Crystal & Symmetry & System & experiment & Theory & Remark & Result \\
\hline
ZrNiSi2 & Pmn21 & - & - & LDA & - & DOS within ~0.2 eV of E_F 0.275 states/eV per atom \\
Zn2NCl & P3m1 & neutral Va(Cl) center, under +2% of biaxial strain in the (0001) plane (on the ordered crystal's own axes), 36-atom cell & - & PBE+D3(BJ) & doubtful: the moment doesn't fit the electron count, so bands are partly filled on this k-mesh & total magnetization of the cell 0.555 μB; maximum local spin moment 0.044 μB \\
zinc metagermanate ilmenite & - & neutral Zn(Ge) center, 40-atom cell & - & PBEsol & - & average outward displacement of the defect's nearest neighbors 0.096 angstrom; maximum host-atom displacement 0.141 angstrom \\
α-stannous oxide & P4/nmm & nanosheet, 3 layers & - & vdW-DF-cx & - & cleavage energy E_cl 0.6 J m-2 \\
In2GeSiO7 & Cm & - & - & LDA & - & calculated largest gap near E_F 2.329 eV; calculated HOMO-LUMO energy gap ΔE_HL 2.329 eV \\
LaYH6O6 & P-6 & neutral Va(H) center (site 2 of 2), 28-atom cell, from the pure elements & - & rVV10 & doubtful: it includes the strain energy of another functional's geometry & formation enthalpy 2.6 eV \\
Si4SnGe3 & Fmm2 & - & - & PBE & - & volume 23 Å³/atom \\
CoNiSi4 (101) surface & P4/mmm & 9.3 Å film & - & PBE & - & DOS within ~0.2 eV of E_F 0.230 states/eV per atom \\
tetragonal rutile stannic oxide & - & neutral Va(O) center, 24-atom cell & SnO2 (P42/mnm): band gap 3.6 eV (n-type) & LDA & - & calculated largest gap near E_F 1.263 eV; calculated HOMO-LUMO energy gap ΔE_HL 1.263 eV \\
rock salt indium(II) selenide & - & - & InSe (phase not stated): density 5.55 g/cm³ & PBE & - & cell parameter a 5.909 angstrom; mass per unit volume 6.239 g/cm³; mean nearest-neighbor separation 2.954 angstrom; smallest interatomic separation 2.954 angstrom \\
ZrTaIr2Si2 (100) surface & Pmn21 & 7.8 Å film & - & PBE & - & DOS within ~0.2 eV of E_F 0.698 states/eV per atom \\
ilmenite LN (11-20) surface & - & 7.8 Å film & - & HSE06@PBE & - & ionization potential (IP) 8.2 eV \\
PbCdSeTe (11-20) surface & R3m & 8.5 Å film & - & PBEsol & - & ionization potential (IP) 4.8 eV \\
HfZrNb2O8 & P-4m2 & - & - & PBE & - & cell parameter a 3.586 angstrom; c-axis length 10.32 angstrom \\
Pt2GeSi & - & (100) slab, about 7 Å thick (on the ordered crystal's own axes) & - & HSE03 & doubtful: this k-mesh is coarse for a metal & work function 5.0 eV \\
GaAlNP (11-20) surface & R3m & 7.1 Å film & - & PBE+D3(BJ) & - & calculated minimum direct energy gap 0.985 eV \\
W2MoN3 & P-6m2 & Sb substituting for W, 1 in 8 & - & r2SCAN & - & mean distance between the dopant and its 6 nearest neighbours 2.599 angstrom; volume change per atom 8.779 % \\
A15 Nb3Bi & - & - & - & PBE & - & volume 19 Å³/atom \\
NbNO (110) surface & I41md & 5.6 Å film & NbNO (P21/c): band gap 2.1 eV (film) & HSE06@PBE & - & calculated bandgap 3.4 eV \\
LaYAl6 (11-20) surface & P-6m2 & 16.1 Å film & - & PBE & - & DOS within ~0.2 eV of E_F 0.427 states/eV per atom \\
KO3Cl phase II & R3m & - & KO3Cl (P21/m): static permittivity 5.1 (295 K, dielectric measurement at 2 MHz) & r2SCAN & - & static ε_r 5 \\
Ga2NAs & P3m1 & - & - & PBEsol & - & formation energy from the elements -0.1 eV per atom \\
K2NaInP2 & C2/c & Mg(In) center, 1 in 4 & - & PBEsol+D3 & doubtful: it includes the strain energy of another functional's geometry & substitutional energy 0.1 eV \\
MnCoPtNi (110) surface & Pmm2 & 8.5 Å film & - & SevenNet-0 (machine-learned potential) & - & surface energy σ 1.2 J m-2 \\
YAl2N3 & Cmc21 & (110) surface, 10.0 Å film & - & HSE06@PBE & - & calculated bandgap 3.1 eV \\
CdCl2 & R-3m & sheet, 2 layers & bulk CdCl2 (R-3m): band gap 6.4 eV (single crystal, near-normal-incidence reflectance) & r2SCAN+D4 & - & calculated minimum direct energy gap 4.483 eV \\
marcasite FeS2 & Pnnm & Sb substituting for S, 1 in 16 & - & r2SCAN & - & calculated largest gap near E_F 0.573 eV; calculated HOMO-LUMO energy gap ΔE_HL 0.000 eV \\
SrAg2 (110) surface & Imma & 4.0 Å film & - & MACE-MPA-0 (machine-learned potential) & - & surface energy σ 0.7 J m-2 \\
MgZnBr4 & C2/m & - & - & PBE+D3(BJ) & - & average interlayer spacing 6.260 angstrom \\
rhombohedral antimony tritelluride & R-3m & - & volume 31.24 Å³/atom (diffraction) & r2SCAN+D3(BJ) & - & volume 33 Å³/atom \\
alpha-MoB2 & P6/mmm & (11-20) surface, 4.5 Å film & - & PET-MAD-S 1.6 (machine-learned potential) & - & surface energy σ 2.1 J m-2 \\
SnCSi4 & Cm & - & - & PBE & doubtful: it includes the strain energy of another functional's geometry & formation energy from the elements 0.4 eV per atom \\